Simulation summary

ilmenite-type calcium tin oxide / M08-SO / calculated smallest direct gap: 7.680 eV / median energy of the optical transitions: 13.71 eV
InAlPAs (space group P3m1), +1.5% uniaxial strain along [1-100] / GGA-PBEsol / hole mass (harmonic mean over directions): 0.174 m_e / energy relative to the unstrained cell: 1.462 meV/atom / uniaxial stress, positive in tension: 1.390 GPa
C7H12Cl6N6O6 (space group C2), at 3 GPa / PET-OMat-S+D3(BJ) (machine-learned potential) / volume: 10.5 Å³/atom; vs expt.: C7H12Cl6N6O6 (C2) at ambient pressure: volume = 12.30 Å³/atom (295 K, diffraction)
Ti2NiPt (space group Pmm2), at 2 GPa / r²SCAN+SOC / density of states within about 0.2 eV of the Fermi level: 0.957 states/eV per atom / mean Fermi velocity: 2.864 10⁵ m/s
C7H8N4Te (space group P2_1) / rVV10 / volume: 11.0 Å³/atom
NiWO4 (nickel(II) tungstate) (space group P2/c), +1% biaxial strain in the (010) plane / HSE / largest spin moment on one atom: 1.734 μB / median energy of the optical transitions: 7.998 eV; vs expt.: unstrained NiWO4 (P2/c): ordered moment = 2.25 μB (single crystal, for Ni, single-crystal neutron diffraction)
HfFe4Al8 (space group I4/mmm), at 5 GPa / LDA / net moment: 0.31 μB/atom
PtCd7 (space group Fm-3m) / SevenNet-l3i5 (machine-learned potential) / volume: 20.4 Å³/atom
β-indium monoselenide, +2% uniaxial strain along [0001], other dimensions held / GW (G0W0@HSE06) / calculated smallest direct gap: 1.690 eV; vs expt.: unstrained InSe (P63/mmc): band gap = 1.34 eV (12 K, photoluminescence)
ordered Cs0.5Rb0.5Ag3Te2 (space group C2/m), +1.6% uniaxial strain along [001] / HSE / volume: 40.0 Å³/atom
ZnPtF6 (space group P-31c) / r²SCAN / volume: 12.1 Å³/atom; vs expt.: ZnPtF6 (R-3): volume = 12.37 Å³/atom (diffraction)
TaCoPd6 (space group P-6m2) / r²SCAN (remark: doubtful: the run may have ended in a false, metastable or unconverged electronic or spin state) / density of states within about 0.2 eV of the Fermi level: 0.556 states/eV per atom / spin polarisation near the Fermi level: -46.59 %